According to PBE, CsCdF2I [No. 47] ((001) plane strained biaxially by -0.5%) has an atomic volume of 27.6 Å^3/atom. At the PBE level, Ni2In-type MnCoGe ((0001) plane strained biaxially by +1.6%) shows an atomic volume of 12.6 Å^3/atom. According to PBE, MgZnO2 [P3m1] has an atomic volume of 12.3 Å^3/atom. At the PBE+U level, TlNiO2 [P63/mmc] shows an atomic volume of 14.0 Å^3/atom. At the PBEsol level, Ga2AlP2As [No. 156] ([1-100] axis strained uniaxially by +2%) shows an atomic volume of 21.2 Å^3/atom. At the LDA+U level, ordered Ge0.5Si0.5O2 [No. 186] shows an atomic volume of 18.9 Å^3/atom. As measured, CuGaS2 (I-42d) has a volume of 18.75 Å³/atom (diffraction). At the PBEsol level, CuGaS2 [P3m1] shows an atomic volume of 18.5 Å^3/atom. In experiments on Li2O (Fm-3m), the volume is 8.18 Å³/atom (diffraction). According to WC, Li2O [Pn-3m] has an atomic volume of 12.3 Å^3/atom. According to PBE, Mn3Co6Zn2Sb [No. 164] has an atomic volume of 12.2 Å^3/atom. When unstrained BiTe (Fm-3m) is measured, the volume is 33.85 Å³/atom (diffraction). According to PBE, bismuth monotelluride [No. 225] ((110) plane strained biaxially by +0.5%) has an atomic volume of 34.5 Å^3/atom. According to PBEsol, lithium bismuthate [No. 167] has an atomic volume of 12.0 Å^3/atom. At the rev-vdW-DF2 level, CdSn2O3 [No. 129] shows an atomic volume of 19.1 Å^3/atom. At the PET-MAD-S 1.6 (machine-learned potential) level, ordered Sc0.5Ga0.5N [No. 166] shows an atomic volume of 10.3 Å^3/atom. According to PET-MAD-S 1.6 (machine-learned potential), Ga6P5As [No. 115] ([100] axis strained uniaxially by +1%) has an atomic volume of 20.7 Å^3/atom. Experimentally, Cs2SiF6 (Fm-3m) has a volume of 19.52 Å³/atom (diffraction). According to SevenNet-0 (machine-learned potential), cesium hexafluorosilicate [No. 225] has an atomic volume of 20.7 Å^3/atom. At the PBE level, PtNiS2 [Pmmm] (+1.5% biaxial strain in the (001) plane) shows an atomic volume of 17.9 Å^3/atom.